HSE06 gives In₂OTi₆ (space group P4/mmm) a DOS near EF (about ±0.2 eV) of 0.749 states/eV per atom.

BLYP predicts that orthorhombic CuO₂Sr has a DOS near EF (about ±0.2 eV) of 0.174 states/eV per atom.

HSE06 predicts that HfAsP (space group P4/nmm) has a DOS near EF (about ±0.2 eV) of 0.295 states/eV per atom.

MS2 predicts that Co₂SnTi (space group Fm3̄m) (keeping the HfCo₂Sn lattice) has a DOS near EF (about ±0.2 eV) of 0.244 states/eV per atom, a mean Fermi speed of 4.367 10⁵ m/s, an electron spin polarization in an energy window around EF of 92.14 % and a largest local magnetic moment (spin contribution) of 1.202 μB. As measured, unstrained Co2SnTi (Fm-3m) has an ordered moment of 1.03 μB (for Co, Moment per Co).

r²SCAN predicts that NSn (space group P6̄2m) has a DOS near EF (about ±0.2 eV) of 0.137 states/eV per atom.

rVV10 predicts that CrGa₂Se₄ (space group P3̄m1) has a DOS near EF (about ±0.2 eV) of 0.434 states/eV per atom, an electron spin polarization in an energy window around EF of 50.65 %, a polycrystalline shear modulus in the Voigt-Reuss-Hill approximation of 13.14 GPa, a modulus of elasticity (Hill average) of 35.35 GPa, an elastic constant C11 of 68.24 GPa and an elastic constant C12 of 33.10 GPa.

PBEsol predicts that InIrRuTi (space group F4̄3m) has a DOS near EF (about ±0.2 eV) of 0.168 states/eV per atom, a mean Fermi speed of 2.735 10⁵ m/s, a polycrystalline shear modulus in the Voigt-Reuss-Hill approximation of 102.7 GPa, a modulus of elasticity (Hill average) of 267.6 GPa, an elastic constant C11 of 341.9 GPa and an elastic constant C12 of 169.7 GPa.

PBEsol predicts that CaCuLa (space group Cmcm) has a DOS near EF (about ±0.2 eV) of 1.087 states/eV per atom, a polycrystalline shear modulus in the Voigt-Reuss-Hill approximation of 11.69 GPa, a modulus of elasticity (Hill average) of 30.75 GPa, an isotropic Poisson ratio (VRH) of 0.316, a longitudinal wave velocity of the polycrystalline aggregate of 3.072 km s⁻¹ and a polycrystalline transverse sound velocity of 1.594 km s⁻¹.